Computed values

Within RPBE, a substitutional Cu impurity at the Cd site in cubic cadmium selenide (F-43m) (1 in 16) (remark: doubtful) is found to have a total spin magnetic moment of the cell of 0.977 Bohr magnetons. Within GGA-PBEsol, the LiAuAsCl(010) surface (Pmmn) (7.1 Å film) is found to have a calculated electronic band gap of 0.00 eV. A substitutional Sn impurity at the P site (site 1 of 4) in Al7P4As3 (R3m) (25% Sn) was studied in GGA-PBE, where its a-axis length equals 3.985 Å, its unit-cell edge length c equals 70.62 Å, its average distance from the dopant site to its 4 nearest neighbors equals 2.698 Å and its volume change per atom equals 5.247 %. the FeSi-type chromium monosilicide(001) surface (6.8 Å film) was studied in GGA-PBE (remark: doubtful), where its calculated electronic band gap equals 0.00 eV. In the lab, bulk CrSi (P213) shows a band gap of 0 eV (metallic, no gap). The (100) surface of SrPdZnSi2 (I-4m2) (4.3 Å film) was studied in LDA, where its electronic DOS in a window of about ±0.2 eV centered on the Fermi energy equals 0.448 states/eV per atom. Within MACE-MPA-0 (machine-learned potential), the (010) surface of TaWSi4 (Cmmm) (11.9 Å film) is found to have an E_surf of 2.03 J m-2. Within GGA-PBEsol, a neutral N monovacancy (site 1 of 4) in GeSi2N4 (P21/m) (28-atom cell) (remark: doubtful) is found to have a total spin magnetic moment of the cell of 0.291 Bohr magnetons and a highest spin magnetic moment among all atomic sites of 0.069 Bohr magnetons. An isolated sheet of ordered CdI1.5Cl0.5 (R-3m) (2 layers) was studied in optB86b-vdW, where its calculated smallest direct gap equals 2.039 eV. Within r2SCAN+rVV10, neutral antisite Se on the Mo sublattice (site 1 of 4) in ordered MoS0.25Se1.75 (Pm) (24-atom cell) (remark: doubtful: the moment doesn't fit the electron count, so bands are partly filled on this k-mesh) is found to have a calculated maximum bandgap in the neighbourhood of the Fermi energy of 0.428 eV and a calculated E_LUMO − E_HOMO of 0.000 eV. A substitutional Cu impurity at the Co site (next to 2 Co, 2 Fe, 2 Mn and 6 Ni) in MnFeCo2Ni4 (Pmm2) (12.5% Cu) was studied in GGA-PBEsol, where its electronic DOS in a window of about ±0.4 eV centered on the Fermi energy equals 0.975 states/eV per atom, its spin polarization around the Fermi energy equals -14.35 %, its total spin magnetic moment of the cell equals 42.68 Bohr magnetons and its highest spin magnetic moment among all atomic sites equals 3.019 Bohr magnetons. Within HSE, the (110) surface of YAl2N3 (Cmc21) (5.0 Å film) is found to have a calculated electronic band gap of 2.52 eV. Mg2Si (Fm-3m) was studied in r²SCAN, where its calculated maximum bandgap in the neighbourhood of the Fermi energy equals 0.447 eV and its calculated E_LUMO − E_HOMO equals 0.447 eV. In the lab, it shows a band gap of 0.78 eV (anti-fluorite). sulfur (P3221) was studied in revPBE+D3(BJ), where its G_VRH equals 14.08 GPa, its Young's modulus E in the Hill approximation equals 35.01 GPa and its VRH Poisson's ratio equals 0.244. When S (Fddd) is measured, the Young's modulus is 19.5 GPa. When S (amorphous, glassy) is measured, the shear modulus is 2.1 GPa (273 K) and the Poisson's ratio is 0.379 (273 K). Within GGA-PBE, the ordered Hf0.5Ti0.5Si(010) surface (Pmc21) (5.1 Å film) is found to have an average nearest-neighbour interatomic distance of 2.517 Å, an extent of the slab's atomic coordinates along the surface normal of 4.284 Å and a minimum distance between any two atoms of 2.393 Å. the ordered Ga0.2Al0.8P(100) surface (I-4) (17.4 Å film) was studied in GGA-PBE, where its E_surf equals 1.46 J m-2. An isolated sheet of AlGa2N3 (Fmm2) (3 layers) was studied in r2SCAN+rVV10, where its calculated electronic band gap equals 2.55 eV. In experiments on AlGa2N3 (alloy, P63mc), the band gap is 4.09 eV (film, photoluminescence peak). Within GGA-PBEsol, KAgO2 (P21/c) is found to have an atomic volume of 15.0 Å^3/atom. Within GGA-PBE, a neutral Si monovacancy in vanadium disilicide (P3112) (27-atom cell, Si-rich) is found to have a formation energy E_f of 2.26 eV. Within GGA-PBEsol, tantalum pentoxide (C2/m) is found to have an E_f of -2.95 eV/atom. Experimentally, Ta2O5 (phase not stated) has a formation enthalpy of -2090 kJ/mol (298 K). Within r²SCAN, a substitutional Cl impurity at the S site (site 4 of 8) in ordered Cd0.375Zn0.625S (P3m1) (4.17% Cl) is found to have an a-axis length of 3.940 Å, a unit-cell edge length c of 26.20 Å, an average distance from the dopant site to its 4 nearest neighbors of 2.651 Å and a volume change per atom of 1.619 %. ordered Ge0.5Si0.5O2 (P21212) was studied in GGA-PBEsol (remark: doubtful: it includes the strain energy of another functional's geometry), where its E_f equals -2.21 eV/atom. In8TeSeS6 (Cm) was studied in HSE06@PBE, where its calculated electronic band gap equals 1.76 eV. The (001) surface of InSe (Pnnm) (4.1 Å film) was studied in HSE06@PBE, where its ionization potential equals 5.70 eV. Within GGA-PBE, W3Fe3Ge2 (Pmmm) is found to have an atomic volume of 14.0 Å^3/atom.